Calculations on Co3 Fe1 [P6_3/mmc] with TPSS yield a formation energy from the elements of 0.05 eV per atom.

When Ba1 Fe4 O7 (P63/m) is measured, the volume is 13.27 Å³/atom (diffraction). With MACE-MPA-0 (machine-learned potential), we obtain for Ba1 Fe4 O7 [P6_3/m] (remark: not the ground state) a volume of 14.1 Å³ per atom.